Calculated properties

formula	space group	case	experiment	theory	remark	result
SrMgCoGa2	P4/mmm, no. 123	AFM stacking of FM (100) layers	-	r2SCAN meta-GGA	doubtful: it includes the strain energy of another functional's geometry	energy relative to the ferromagnetically initialized state 100.7 meV per Co atom
Au2GeO3	Cc, no. 9	-	-	SevenNet-l3i5 (machine-learned potential)	without LO-TO splitting	top zone-centre optical mode 765 1/cm
FrTlMnF5	Pmmm, no. 47	-	-	HSE06 hybrid DFT	doubtful	effective mass of electrons 8.61 mₑ
tetragonal cesium lead bromide	-	uniaxially strained by -2% along [001]	unstrained CsPbBr3 (Pnma): hole mass 0.24 m_e (single crystal, angle-resolved photoelectron spectroscopy)	TASK	-	hole effective mass (harmonic mean over directions) 0.259 mₑ
MgLa3Ru	Pm-3m	-	-	WC	-	ΔE_f -0.09 eV/atom
La2Rh2PdSn3	Amm2, no. 38	-	-	r2SCAN meta-GGA	-	cell volume per atom 23.6 Å3/atom
Cu2Sb-type MnAlGe	P4/nmm	+0.5% uniaxial strain along [100]	MnAlGe (P4/nmm): net moment 0.567 μB/atom (extrapolated to 0 K, by magnetisation measurements, on a single crystal)	r2SCAN meta-GGA	-	net magnetic moment μ 0.79 μB/atom
AuCu4Ni2	P-1	-	-	PBEsol+DMFT	-	calculated E_g 0.00 eV
Cd5S2SeTe2	Cm, no. 8	-	-	HSE06 hybrid DFT	-	cell volume per atom 29.9 Å3/atom
Pt2Si3	P-4c2, no. 116	at the lattice parameters of Co2Si3	-	r2SCAN meta-GGA	-	density of electronic states g(E) within roughly 0.4 eV on either side of the Fermi level 0.269 states/eV per atom
TiCoGa2	Cmcm	-	-	r2SCAN meta-GGA	-	density of electronic states g(E) within roughly 0.2 eV on either side of the Fermi level 0.514 states/eV per atom; Voigt–Reuss–Hill shear modulus 65.72 GPa; modulus of elasticity (Hill average) 172.1 GPa; Poisson's ratio from the Hill-averaged bulk and shear moduli 0.310; speed of sound (longitudinal, polycrystalline) 5.700 km s⁻¹; S-wave velocity of the polycrystalline material 2.993 km s⁻¹
PdAgSn6	R-3, no. 148	-	-	r2SCAN meta-GGA	-	density of electronic states g(E) within roughly 0.2 eV on either side of the Fermi level 0.434 states/eV per atom
rutile MgF2	P42/mnm	-1% biaxial strain in the (001) plane	unstrained MgF2 (P42/mnm): optical gap 11.8 eV (single crystal)	GW (G0W0 from PBE)	-	calculated E_g 11.61 eV
Y2TeS	R-3m, no. 166	-	-	HSE06 hybrid DFT	-	compression modulus 79 GPa
Ti4CoCu8Al3	P4/mmm	at 8 GPa	-	HSEsol	doubtful: the cell isn't fully relaxed	density of electronic states g(E) within roughly 0.4 eV on either side of the Fermi level 0.389 states/eV per atom; degree of spin polarisation around E_F 6.13 %; max. atomic spin moment m_s 2.185 μ_B
Al2Se3	Pna21	+1.6% uniaxial strain along [100]	-	r2SCAN meta-GGA	-	hole effective mass (harmonic mean over directions) 0.392 mₑ; strain energy 1.502 meV atom⁻¹; uniaxial stress (tension positive) 1.393 GPa
LaSc3Se6	Imm2	-	-	SCAN	-	hole effective mass (harmonic mean over directions) 0.524 mₑ
CoAg3C6N6	P-31m, no. 162	-	-	HSE06 hybrid DFT	-	calculated E_g 4.81 eV
AlWTiHf2N5	Imm2, no. 44	-	-	r2SCAN meta-GGA	-	density of electronic states g(E) within roughly 0.2 eV on either side of the Fermi level 0.358 states/eV per atom
UPtSb	P63/mmc, no. 194	-	-	HSE06 hybrid DFT	doubtful: it includes the strain energy of another functional's geometry	ΔE_f -0.82 eV/atom
scandium bismuthide	Pm-3m, no. 221	-	-	r2SCAN meta-GGA	-	cell volume per atom 25.6 Å3/atom
PtSn2Ta2S10	P-3m1, no. 164	at the lattice parameters of PtSn2V2S10	-	GAM	-	density of electronic states g(E) within roughly 0.4 eV on either side of the Fermi level 0.242 states/eV per atom
GaB3N2P2	-	2D sheet	-	LAK	doubtful	ionization potential 5.38 eV
double perovskite Sr2NiReO6	-	-	-	LAK	-	calculated E_g 0.00 eV